Simulation summary

Task: estimate the DFT (LDA) result for Fe3Ge (Pm-3m).
Answer: average volume per atom 11.2 Å3/atom
Experimentally, Fe3Ge (P63/mmc) has a volume of 12.21 Å³/atom (diffraction).

Q: What does DFT (r2SCAN) give for Ba₂NbSnSe₆ (P4/mmm, tetragonal)?
A: The calculated energy gap is 0.00 eV.

Task: estimate the SCAN result for WC-type TaC.
Answer: average volume per atom 11.4 Å3/atom
Measurements on TaC (Fm-3m) find a volume of 11.04 Å³/atom (diffraction).

Task: estimate the DFT (r2SCAN) result for polar orthorhombic HfO₂ (Pca2₁, orthorhombic).
Answer: E_f -3.78 eV atom⁻¹
Experimentally, HfO2 (phase not stated) has a formation enthalpy of -1094 kJ/mol, or -3.78 eV/atom.

Q: What does MACE-MPA-0 (machine-learned potential) give for LaLuO₃ (P3m1, trigonal) (+2.4% biaxial strain in the (0001) plane) (remark: without LO-TO splitting)?
A: The highest Γ-point phonon frequency is 501 1/cm.

Q: What does MEAM (force field) give for hcp Cu (+1.6% biaxial strain in the (0001) plane, other dimensions held) (remark: without LO-TO splitting)?
A: The highest Γ-point phonon frequency is 207 1/cm.

Q: What does DFT (r2SCAN) give for C15 ZrZn₂ (Fd3̄m, cubic) (at 4 GPa)?
A: The average DOS within approximately ±0.2 eV of the Fermi level is 1.222 states/eV per atom and the temperature of fusion (T_fus) is 1570 K.
In experiments on ZrZn2 (fcc, Fd-3m) at ambient pressure, the melting point is 1454 K.

Q: What does DFT-PBEsol give for KMnF3 (P4/mmm)?
A: The average volume per atom is 14.5 Å3/atom.
In the lab, KMnF3 (Pm-3m) shows a volume of 14.70 Å³/atom (298 K, diffraction).

Q: What does PET-OMat-S (machine-learned potential) give for B2 NiMn (Pm3̄m, cubic)?
A: The bulk elastic modulus is 162 GPa.

Q: What does PW91 give for Ba2ZrSnO6 (P4/mmm)?
A: The E_f is -2.94 eV atom⁻¹.

Q: What does LAK give for ScAlN₂ (P6̄m2, hexagonal)?
A: The average volume per atom is 12.0 Å3/atom.

Task: estimate the DFT (r2SCAN) result for BaMgSe₂O₇ (Ama2, orthorhombic) (on the lattice of BaMgTe2O7).
Answer: calculated energy gap 0.63 eV